Calculated properties

Within DFT-PBE, monoclinic BInP2 in C2/m is found to have a density of states within about 0.2 eV of the Fermi energy of 0.245 states/eV per atom. As measured, unstrained SiO2 (P3221) has a volume of 12.56 Å³/atom (diffraction). Within SevenNet-0 (machine-learned potential), SiO2 in I41/amd (+4.5% biaxial strain in the (100) plane) is found to have an average volume per atom of 9.3 A^3/atom. BaPbTi2O6 in I4mm (-1% biaxial strain in the (110) plane) was studied in DFT-PBE, where its static k value equals 42.7. Within SevenNet-l3i5 (machine-learned potential), rhombohedral Al2Cu2Pt in R3m is found to have a frequency of the lowest Γ-point optical mode (negative values denote imaginary frequencies) of 74.51 cm-1. Within HSEsol, trigonal AsGa3Sb2 in P3m1 is found to have a calculated bandgap of 0.00 eV. Within DFT-PBE, RuCuCo in Imm2 (on the lattice of RuIrCo) is found to have an average nearest-neighbor distance of 2.584 Å and a mean bond length between the Cu site and its 12 nearest neighbours of 2.648 Å. Within LAK, hexagonal Cs2F6Th in P-62m is found to have a ΔE_f of -4.00 eV/atom. Within DFT-r2SCAN, tetragonal IrNi in P4/mmm (keeping the CoNi lattice) is found to have a net magnetic moment μ of 0.00 μ_B/atom.